First-principles data

Zn9InC10N20 (P1) was studied in DFT-r2SCAN, where its compression modulus equals 64 GPa.

Ti2Fe2Sr3BaO12 (P4/mmm) was studied in r²SCAN+U, where its compression modulus equals 171 GPa.

WFeIr2 (Cmcm) was studied in DFT-r2SCAN, where its compression modulus equals 298 GPa.

InSc6Se2S7 (C2/m) was studied in DFT-r2SCAN, where its compression modulus equals 31 GPa.

IrRu3Pt6Li2O12 (P312) was studied in DFT-r2SCAN, where its compression modulus equals 179 GPa.

Within DFT-r2SCAN, WZr2Hf2C5 (C2/m) is found to have a compression modulus of 266 GPa.

Within DFT-r2SCAN, γ2-Zn3Au is found to have a compression modulus of 117 GPa.

PtCaSiO5 (P2_12_12_1) was studied in DFT-r2SCAN, where its compression modulus equals 125 GPa.

CuMg10Y2Si (P4/nmm) was studied in DFT-r2SCAN, where its compression modulus equals 50 GPa.

Within DFT-r2SCAN, Heusler AlPt2Sc is found to have a compression modulus of 169 GPa.

Within r²SCAN+rVV10, YKGeS3 (Pnma) is found to have a compression modulus of 28 GPa.

Within DFT-r2SCAN, Y2AlGeSi (Imm2) is found to have a compression modulus of 88 GPa.

Within DFT-r2SCAN, Ti3N (R-3c) is found to have a compression modulus of 167 GPa.

OsZnLi2O6 (R3) was studied in r²SCAN+rVV10, where its compression modulus equals 114 GPa.

Within DFT-PBEsol, Cu2Pt2Ir (P2_1/m) is found to have a compression modulus of 251 GPa.

Within DFT-r2SCAN, Sn2Hf4NaB6 (P-3m1) is found to have a compression modulus of 136 GPa.

GaCo3Fe2 (P-3m1) was studied in DFT-r2SCAN, where its compression modulus equals 208 GPa.

AlSbO4 (aluminium antimonate) (I4_1md) was studied in r²SCAN+rVV10, where its compression modulus equals 227 GPa.

Within DFT-r2SCAN, Co3Rh2Pd4 (I4/mmm) is found to have a compression modulus of 194 GPa.

When LiYF4 (I41/a) is measured, the bulk modulus is 81 GPa (Voigt average of ultrasonic elastic constants). Within DFT-r2SCAN, LiYF4 (lithium yttrium tetrafluoride) (Ia-3d) is found to have a compression modulus of 71 GPa.

V7Sc3C8 (R-3m) was studied in DFT-r2SCAN, where its compression modulus equals 221 GPa.

Hf3TeSe5 (P31m) was studied in r²SCAN+rVV10, where its compression modulus equals 32 GPa.

Zn4Zr3Li (Im-3m) was studied in DFT-r2SCAN, where its compression modulus equals 95 GPa.

Within r²SCAN+rVV10, Al4Ge3SiTe4 (R-3m) is found to have a compression modulus of 31 GPa.